Compound & Symmetry & System & Theory & Remark & Result & lab value \\
\hline
chromium iron silicide (Cr₃FeSi₄) & R3 & - & MACE-MPA-0 (machine-learned potential) & - & Hill-averaged shear modulus G_H 106.2 GPa; aggregate Young's modulus Y (VRH) 263.1 GPa; c11 323.3 GPa; c12 102.5 GPa; c13 98.25 GPa; c33 269.4 GPa & - \\
Ge₃C & P3m1 & - & PET-OMAD-S (machine-learned potential) & - & Hill-averaged shear modulus G_H 26.71 GPa; aggregate Young's modulus Y (VRH) 73.31 GPa; c11 144.5 GPa; c12 49.75 GPa; c13 74.10 GPa; c33 194.1 GPa & - \\
cerium tin oxide (Ce₃SnO₈) & C2/m & - & GGA-PBEsol & - & Hill-averaged shear modulus G_H 61.32 GPa; aggregate Young's modulus Y (VRH) 166.0 GPa; ν_H 0.353; isotropic aggregate V_P 6.091 km s⁻¹; transverse elastic wave velocity in the polycrystal 2.900 km s⁻¹ & - \\
AlB2-type WB₂ & - & - & PET-OMat-S (machine-learned potential) & - & Hill-averaged shear modulus G_H 113.4 GPa; aggregate Young's modulus Y (VRH) 297.9 GPa; c11 520.6 GPa; c12 132.0 GPa; c13 226.6 GPa; c33 267.6 GPa & - \\
vacancy-ordered double perovskite Cs₂SnCl₆ & - & - & GGA-PBE & - & Hill-averaged shear modulus G_H 4.49 GPa; aggregate Young's modulus Y (VRH) 11.49 GPa; c11 13.46 GPa; c12 6.27 GPa; c44 5.21 GPa & - \\
MgSiN₂ & P3m1 & - & r²SCAN & - & Hill-averaged shear modulus G_H 90.95 GPa; aggregate Young's modulus Y (VRH) 230.2 GPa; c11 318.3 GPa; c12 111.7 GPa; c13 69.14 GPa & MgSiN2 (Pna21): shear modulus = 113 GPa (powder), Young's modulus = 281 GPa (powder) \\
VGeSi & I4mm & - & PET-OMat-S (machine-learned potential) & - & Hill-averaged shear modulus G_H 102.2 GPa; aggregate Young's modulus Y (VRH) 249.8 GPa; c11 221.7 GPa; c12 151.3 GPa; c13 85.21 GPa; c33 264.1 GPa & - \\
indium gallium arsenide (InGa₅As₆) & R3 & - & GFN1-xTB (tight binding) & - & Hill-averaged shear modulus G_H 27.31 GPa; aggregate Young's modulus Y (VRH) 70.90 GPa; c11 98.79 GPa; c12 42.73 GPa; c13 31.07 GPa; c33 120.3 GPa & - \\
hafnium platinum selenide (HfPtSe₄) & P2/m & - & rVV10 & - & Hill-averaged shear modulus G_H 19.47 GPa; aggregate Young's modulus Y (VRH) 49.92 GPa; ν_H 0.282 & - \\
titanium hafnium niobium oxide (TiHf₂NbO₈) & Cmm2 & - & PET-OMat-S (machine-learned potential) & - & Hill-averaged shear modulus G_H 95.80 GPa; aggregate Young's modulus Y (VRH) 249.2 GPa; ν_H 0.301; isotropic aggregate V_P 6.860 km s⁻¹; transverse elastic wave velocity in the polycrystal 3.662 km s⁻¹; Debye temperature Θ_D from the average sound velocity 530.2 K & - \\
CdMnAsCl & R3m & - & PET-OMat-S (machine-learned potential) & not the ground state & Hill-averaged shear modulus G_H 7.81 GPa; aggregate Young's modulus Y (VRH) 21.68 GPa; c11 46.73 GPa; c12 32.03 GPa; c13 22.45 GPa; c33 45.50 GPa & - \\
zinc-blende CdS & F4̄3m & - & PBE+D3(BJ) & - & Hill-averaged shear modulus G_H 15.83 GPa; aggregate Young's modulus Y (VRH) 43.61 GPa; c11 70.65 GPa; c12 53.97 GPa; c44 24.26 GPa & CdS (hexagonal, P63mc): shear modulus = 15 GPa (polycrystal, 293 K), Young's modulus = 42 GPa (polycrystal, 293 K) \\
aluminum phosphide (AlP) & R3̄m & in the unit cell of GaP & GFN1-xTB (tight binding) & - & Hill-averaged shear modulus G_H 24.09 GPa; aggregate Young's modulus Y (VRH) 61.47 GPa; c11 69.46 GPa; c12 25.43 GPa; c13 28.94 GPa; c33 119.2 GPa & - \\
CrPdOSe & Cm & - & PET-OMat-S (machine-learned potential) & doubtful: it relaxed to a cell whose proportions differ from the given one's by over 8% & Hill-averaged shear modulus G_H 53.06 GPa; aggregate Young's modulus Y (VRH) 134.7 GPa; ν_H 0.269; isotropic aggregate V_P 5.054 km s⁻¹; transverse elastic wave velocity in the polycrystal 2.840 km s⁻¹; Debye temperature Θ_D from the average sound velocity 373.4 K & - \\
indium gallium phosphide (In₂GaP₃) & I4̄m2 & - & GGA-PBEsol & - & Hill-averaged shear modulus G_H 37.14 GPa; aggregate Young's modulus Y (VRH) 95.00 GPa; c11 128.3 GPa; c12 30.36 GPa; c13 55.24 GPa & - \\
HgMgSeTe & R3m & - & PET-MAD-S 1.6+D3(BJ) (machine-learned potential) & - & Hill-averaged shear modulus G_H 14.31 GPa; aggregate Young's modulus Y (VRH) 38.67 GPa; c11 66.71 GPa; c12 34.83 GPa; c13 29.31 GPa; c33 69.97 GPa & - \\
gallium phosphide (GaP) & - & - & PET-OMAD-S (machine-learned potential) & - & Hill-averaged shear modulus G_H 45.11 GPa; aggregate Young's modulus Y (VRH) 113.6 GPa; c11 119.0 GPa; c12 58.14 GPa; c44 58.74 GPa; ν_H 0.259 & shear modulus = 55.3 GPa (isotropic average of measured elastic constants), Young's modulus = 142 GPa, C11 = 141.2 GPa (zincblende, single crystal, 300 K, n-type, 1-8e16 cm-3), C12 = 62.03 GPa, C44 = 71.6 GPa (cubic, single crystal, 298 K), Poisson's ratio = 0.31 (single crystal) \\
intermetallic MnCo₃ & Pm3̄m & - & PET-OMat-S (machine-learned potential) & - & Hill-averaged shear modulus G_H 144.3 GPa; aggregate Young's modulus Y (VRH) 303.1 GPa; c11 225.3 GPa; c12 55.70 GPa; c44 206.1 GPa; ν_H 0.050 & - \\
In6GaSb7 & R3m & - & SevenNet-0 (machine-learned potential) & - & Hill-averaged shear modulus G_H 12.63 GPa; aggregate Young's modulus Y (VRH) 34.05 GPa; c11 55.09 GPa; c12 29.08 GPa; c13 27.41 GPa; c33 57.99 GPa & - \\
lanthanum molybdenum antimonide (LaMoSb₃) & Pbcm & - & SevenNet-l3i5 (machine-learned potential) & - & Hill-averaged shear modulus G_H 27.60 GPa; aggregate Young's modulus Y (VRH) 72.94 GPa & - \\
Se & P3₁21 & - & LDA & - & Hill-averaged shear modulus G_H 25.21 GPa; aggregate Young's modulus Y (VRH) 62.24 GPa; c11 52.41 GPa; c12 15.23 GPa; c13 36.59 GPa & Se (amorphous): Young's modulus = 10 GPa; Se (gray, P3121): shear modulus = 6.46 GPa \\
Al3P2As & P3m1 & - & GGA-PBE & - & Hill-averaged shear modulus G_H 44.57 GPa; aggregate Young's modulus Y (VRH) 112.1 GPa; c11 144.9 GPa; c12 47.87 GPa; c13 38.88 GPa & - \\
Sb₂Si₂O₇ & Fd3̄m & - & GGA-PBEsol & - & Hill-averaged shear modulus G_H 94.74 GPa; aggregate Young's modulus Y (VRH) 248.8 GPa; c11 358.8 GPa; c12 153.5 GPa; c44 89.81 GPa & - \\
Zr₃GeO₈ & P2/m & in the unit cell of Sn₃GeO₈ & MACE-MPA-0 (machine-learned potential) & - & Hill-averaged shear modulus G_H 83.37 GPa; aggregate Young's modulus Y (VRH) 223.6 GPa; ν_H 0.341; isotropic aggregate V_P 7.892 km s⁻¹; transverse elastic wave velocity in the polycrystal 3.877 km s⁻¹; Debye temperature Θ_D from the average sound velocity 568.8 K & - \\